{"compound": "tetragonal BeBS2", "space_group": "I-42m", "method": "r2SCAN+rVV10", "volume [A^3/atom]": 16.7}
{"compound": "tetragonal Rb2Te (rubidium telluride)", "space_group": "P4/nmm", "method": "PBE", "volume [A^3/atom]": 49.0}
{"compound": "BaBeGe2S6", "space_group": "C2", "method": "r2SCANh", "volume [A^3/atom]": 22.8}
{"compound": "ilmenite-type manganese metastannate", "experiment": "volume 12.02 Å³/atom (diffraction)", "method": "r2SCAN+U", "volume [A^3/atom]": 12.1}
{"compound": "orthorhombic Mn4AsCl5", "space_group": "Pmm2", "method": "r2SCAN+U+rVV10", "volume [A^3/atom]": 23.4}
{"compound": "monoclinic LiBC2O6", "space_group": "C2", "method": "r2SCAN+D4", "volume [A^3/atom]": 9.0}
{"compound": "trigonal Fe3LaSr2O9", "space_group": "P-3c1", "method": "r2SCAN+U", "volume [A^3/atom]": 11.6}
{"compound": "monoclinic Al2Mg2SrN4", "space_group": "Cm", "method": "HSE06", "volume [A^3/atom]": 12.3}
{"compound": "K3Cu4Fe2S6", "space_group": "C2/m", "method": "r2SCAN", "volume [A^3/atom]": 19.5}
{"compound": "orthorhombic CoHfB", "space_group": "Pnma", "method": "PBE", "volume [A^3/atom]": 11.9}
{"compound": "tetragonal CuSrN", "space_group": "P4_2/mmc", "experiment": "CuSrN (Pnma): volume 17.92 Å³/atom (diffraction)", "method": "r2SCAN", "volume [A^3/atom]": 17.3}
{"compound": "tetragonal CrRbCl3", "space_group": "I4/mcm", "method": "r2SCAN+U+rVV10", "volume [A^3/atom]": 24.8}
{"compound": "MnFe2N", "space_group": "C2221", "method": "r2SCAN", "volume [A^3/atom]": 10.9}
{"compound": "cubic TiCu3LiSe4", "space_group": "P-43m", "method": "PBE", "volume [A^3/atom]": 21.2}
{"compound": "triclinic Al11LiP10Te2", "space_group": "P1", "method": "r2SCAN", "volume [A^3/atom]": 21.7}
{"compound": "tetragonal Ga9Ru3Co2Gd2", "space_group": "I4/mmm", "method": "r2SCAN", "volume [A^3/atom]": 15.5}
{"compound": "orthorhombic LiMnO4 (lithium permanganate)", "space_group": "Cmcm", "experiment": "volume 12.27 Å³/atom (diffraction)", "method": "r2SCAN", "volume [A^3/atom]": 11.9}
{"compound": "orthorhombic In3Pd5", "space_group": "Pbam", "experiment": "volume 16.35 Å³/atom (diffraction)", "method": "r2SCAN", "volume [A^3/atom]": 16.7}
{"compound": "cubic PdLi2Sb", "space_group": "F-43m", "method": "r2SCAN", "volume [A^3/atom]": 15.9}
{"compound": "orthorhombic FeSe (iron selenide)", "space_group": "Pnma", "experiment": "FeSe (P4/nmm): volume 19.68 Å³/atom (293 K, diffraction)", "method": "r2SCAN+rVV10", "volume [A^3/atom]": 16.8}
{"compound": "tetragonal MoErO4", "space_group": "P4/nmm", "method": "r2SCAN", "volume [A^3/atom]": 13.0}
{"compound": "rhombohedral AgB6S3", "space_group": "R-3", "method": "PBE", "volume [A^3/atom]": 11.9}
{"compound": "monoclinic ZrCl2 (zirconium dichloride)", "space_group": "C2/m", "experiment": "ZrCl2 (R3m): volume 21.33 Å³/atom (diffraction)", "method": "r2SCAN+D4", "volume [A^3/atom]": 22.8}
{"compound": "orthorhombic Hg2KCsI6", "space_group": "C222_1", "method": "PBE", "volume [A^3/atom]": 91.8}
{"compound": "trigonal MnNiO3", "space_group": "P-31c", "method": "r2SCAN+U", "volume [A^3/atom]": 9.5}
{"compound": "AuRuF6", "space_group": "P-1", "method": "r2SCAN", "volume [A^3/atom]": 14.3}
{"compound": "triclinic RbAs3O4Cl2", "space_group": "P1", "method": "r2SCANh", "volume [A^3/atom]": 22.3}
{"compound": "Cu5Fe3S6Cl2", "space_group": "P63mc", "method": "r2SCAN", "volume [A^3/atom]": 18.4}
{"compound": "orthorhombic LaAsS", "space_group": "Pnma", "method": "HSE06", "volume [A^3/atom]": 23.9}
{"compound": "cubic PdRb2F6", "space_group": "Fm-3m", "experiment": "volume 17.48 Å³/atom (diffraction)", "method": "r2SCAN", "volume [A^3/atom]": 17.3}
{"compound": "monoclinic AuBaBO3", "space_group": "P2_1/m", "method": "r2SCAN", "volume [A^3/atom]": 15.9}
{"compound": "triclinic Cs3NiO6", "space_group": "P-1", "method": "r2SCAN+U", "volume [A^3/atom]": 22.7}